1. Na2Bi2O2SSe in P4mm, +1.5% uniaxial strain along [001], other dimensions held: HSE06 theoretical smallest direct gap 2.070 eV
2. MgY2HfO6 in R-3: HSEsol theoretical smallest direct gap 6.148 eV, hole mass (harmonic mean over directions) 1.309 m_e, shear modulus (Hill average) 74.70 GPa, Young's modulus (Hill average) 185.2 GPa, elastic constant C11 340.4 GPa, elastic constant C12 128.8 GPa
3. cubic LiZrPtIn in F-43m: rSCAN theoretical smallest direct gap 1.748 eV
4. tetragonal KN3, -3% [100] uniaxial strain, lateral dimensions fixed: MS1 theoretical smallest direct gap 4.629 eV
5. orthorhombic GeH3Cl in Cmc21: evGW@r2SCAN theoretical smallest direct gap 9.123 eV
6. SrMgSF2 in P4mm: MN12-SX theoretical smallest direct gap 4.063 eV
7. Zn3SeTe2 in P3m1: sX-LDA theoretical smallest direct gap 1.390 eV
8. trigonal Hf3Si5C8 in P3m1: HISS theoretical smallest direct gap 1.734 eV
9. CaZr2SeO8 in Cmmm, on the lattice of CaZr2TeO8: HSE06 theoretical smallest direct gap 3.143 eV
10. monoclinic MgCdH2O2F2 in Pm: HSE06 theoretical smallest direct gap 4.793 eV
11. half-Heusler TiCoSb, -3% axial strain in the [110] direction: rSCAN theoretical smallest direct gap 1.791 eV
12. rhombohedral CdZnS2 in R3m: HSE06 theoretical smallest direct gap 2.392 eV
13. orthorhombic Ca3SiO in Imma: r2SCAN theoretical smallest direct gap 0.324 eV [observed: band gap 0.87 eV (powder, diffuse reflectance)]
14. orthorhombic CoPSe in Pmn21: HSE06 (remark: doubtful) theoretical smallest direct gap 1.748 eV
15. SiC in P3m1: HSEsol theoretical smallest direct gap 3.808 eV [observed: SiC (cubic, F-43m): smallest direct gap 6.0 eV (300 K)]
16. monoclinic Ba2SnGeO6 in P21: GW (G0W0 from r2SCAN) theoretical smallest direct gap 5.005 eV
17. FeSi-type RuSi in P213, -1% uniaxial strain along [110]: TPSSh theoretical smallest direct gap 0.776 eV [observed: unstrained RuSi (P213): band gap 0.31 eV (activated resistivity)]
18. trigonal Mg2Cd4Se5Te in P3m1: HISS theoretical smallest direct gap 1.514 eV, hole mass (harmonic mean over directions) 0.377 m_e
19. monoclinic InGa3AlAs2Sb3 in Cm: GLLB-SC theoretical smallest direct gap 0.421 eV
20. monoclinic Al8P3As4Sb in Pm: PBEsol0 theoretical smallest direct gap 1.946 eV
21. rhombohedral InAl6N7 in R3m: HSE06 theoretical smallest direct gap 2.532 eV
22. Mg3BN3 in P4/mmm, started as Pmmm: TASK theoretical smallest direct gap 1.614 eV
23. monoclinic SnBr2 in C2/m, -1.5% axial strain in the [100] direction: HSE06 theoretical smallest direct gap 2.770 eV [observed: unstrained SnBr2 (Pnma): band gap 3.4 eV (powder, 300 K, diffuse reflectance)]
24. PbWO4 in Cmcm: DSH theoretical smallest direct gap 2.798 eV [observed: PbWO4 (scheelite, I41/a): band gap 3.9 eV]